First-principles data

Q: What does DFT-r2SCAN give for GaAsO₄ (C222₁)?
A: The volume is 15 Å³ per atom.
When GaAsO4 (P3121) is measured, the volume is 13.61 Å³/atom (173 K, diffraction).

Q: What does DFT-r2SCAN give for hydrogen at an interstitial site (Hᵢ) in hafnium tungsten boride HfW₂B₄ (Immm) (remark: in a cell of 28 atoms)?
A: The binding energy of one added H atom is -1.55 eV and the volume that one added H atom takes up is 3.2 Å³.

Q: What does DFT-r2SCAN give for hydrogen at an interstitial site (Hᵢ) in Co₃Sn₇ intermetallic (Im-3m) (remark: in a cell of 20 atoms)?
A: The binding energy of one added H atom is -0.61 eV and the volume that one added H atom takes up is 6.7 Å³.

Q: What does DFT-r2SCAN give for the (101) surface of GdHfO2N (Pnma) (remark: may be polar)?
A: The surface energy is 1.6 J/m².

Q: What does r2SCAN+rVV10 give for CdI2-type VCl₂?
A: The energy of formation is -1.8 eV per atom.
In experiments on it, the formation enthalpy is -452 kJ/mol (298 K).

Task: estimate the DFT-r2SCAN result for the titanium nickel silicide Ti₄Ni₁₅Si (P4/m).
Answer: bulk modulus 219 GPa

Task: estimate the DFT-r2SCAN result for the (001) surface of aluminum niobium oxide AlNbO₃ (Cm) (remark: may be polar).
Answer: surface energy 1.3 J/m²

Q: What does DFT-r2SCAN give for the (001) surface of Zn2InAlAs2S2 (P21)?
A: The surface energy is 0.5 J/m².

Task: estimate the DFT-r2SCAN result for Ca2PbO4 (Fd-3m).
Answer: bulk modulus 113 GPa

Task: estimate the DFT-r2SCAN result for the (10-1) surface of Hf₄Pt₂In₅ intermetallic (P2/m).
Answer: work function 4.4 eV

Task: estimate the DFT-PBEsol result for Zr₃Ir₃SiP₂ (P-62m).
Answer: net moment 0.0 μB per atom

Q: What does DFT-r2SCAN give for the scandium zirconium nitride ScZrN₂ (P4/mmm)?
A: The volume is 12 Å³ per atom.